Nb4CdCaO12 (C2/m), -1.5% [010] uniaxial strain
functional: DFT-HSE06
calculated energy gap: 4.9 eV

Sn2WS4Se2 (P1), P1 configuration
functional: r2SCAN+rVV10
enthalpy of formation: -0.5 eV per atom

Bi6O8S (R-3), at a pressure of 7.5 GPa
functional: DFT-PBEsol
lattice parameter along the a axis: 6.519 angstrom
c-axis lattice parameter: 18.96 angstrom
crystal density: 10.10 g/cm^3
average distance from each atom to its closest neighbor: 2.222 angstrom
minimum first-shell distance around Bi: 2.149 angstrom
longest Bi bond length in the first coordination shell: 2.430 angstrom

ordered Hf0.2Ti0.8N (Immm), +1% [010] uniaxial strain
functional: PET-OMat-S (machine-learned potential)
V/N: 10 Å³/atom

Ga5In2As6Sb (R3m)
functional: DFT-HSE06
calculated energy gap: 0.3 eV

La2Mn2O5 (Pbam)
functional: DFT-r2SCAN
maximum local spin moment: 3.860 Bohr magnetons

β-TaLi3O4, at a pressure of 10 GPa
functional: MACE-MPA-0 (machine-learned potential)
V/N: 9 Å³/atom
experimental value: TaLi3O4 (C2/c) at ambient pressure: volume 9.39 Å³/atom (diffraction)

Cu5Ni4 (I4/mmm)
functional: MACE-MPA-0 (machine-learned potential)
single-crystal elastic constant C44: 104.7 GPa
VRH Poisson's ratio: 0.316
polycrystalline longitudinal elastic wave velocity vl: 5.156 km s⁻¹
transverse wave speed cT in a polycrystalline solid: 2.674 km s⁻¹
elastic Debye temperature θD: 394.8 K

ordered MgTe0.2Se0.8 (Immm), +2% biaxial strain in (100), no Poisson relaxation
functional: mTASK
harmonic average of the effective mass of holes over crystal directions: 0.467 m_e

AlLiSe2 (I-42d)
functional: AM05
calculated energy gap: 3.2 eV
experimental value: AlLiSe2 (Pna21): band gap 3.6 eV (powder, optical band gap)

Cd5ZnBa5 (Amm2), +2% isotropic strain within the (001) plane
functional: DFT-r2SCAN
DOS within ~0.4 eV of EF: 0.867 states/eV per atom
energy relative to the unstrained structure: 3.100 meV per atom
average in-plane stress (tensile positive): 0.707 GPa

Sn3SSeTe (Cm), same cell size and shape as Ge3SSeTe
functional: DFT-PBEsol
calculated energy gap: 0.0 eV